O6 Ru1 Sr2 Zr1 (I4/m), ε_[100] = +1.5%, uniaxial
functional: MACE-MPA-0 (machine-learned potential)
average volume per atom: 13.6 Å³/atom

Al4 N3 P1 (Pm), (001) plane strained biaxially by +1.5%
functional: PET-MAD-S 1.6 (machine-learned potential)
average volume per atom: 12.7 Å³/atom

B2 Cr1 Zr2 (P4/mbm), (001) plane strained biaxially by +3%
functional: PET-OMat-S (machine-learned potential)
remark: not the ground state
average volume per atom: 13.7 Å³/atom

O3 Ti1 V1 (R-3)
functional: PET-OMat-S (machine-learned potential)
average volume per atom: 11.0 Å³/atom

Ta1 Ti1 (P3m1)
functional: r2SCAN
average volume per atom: 17.9 Å³/atom

B2 In1 N3 (Fmm2)
functional: rVV10
average volume per atom: 11.3 Å³/atom

HgFe5O8 (I-4m2)
functional: PBE+U
average volume per atom: 12.0 Å³/atom

wurtzite CdSe (P6_3mc)
functional: Stillinger-Weber (force field)
average volume per atom: 27.7 Å³/atom
measured: volume 28.05 Å³/atom (diffraction)

LiNiO2 (Imma)
functional: PBE
average volume per atom: 8.3 Å³/atom

alpha-Ti (P6_3/mmc)
functional: PBEsol
average volume per atom: 16.7 Å³/atom
measured: volume 17.66 Å³/atom (diffraction)

PdSe2 (Pa-3), +1.6% biaxial strain in the (111) plane
functional: PET-MAD-S 1.6 (machine-learned potential)
average volume per atom: 20.8 Å³/atom
measured: unstrained PdSe2 (Pbca): volume 21.20 Å³/atom (diffraction)

N6 Nb3 Ta2 Zr1 (C2/m), at 12 GPa
functional: PET-MAD-S 1.6 (machine-learned potential)
average volume per atom: 10.5 Å³/atom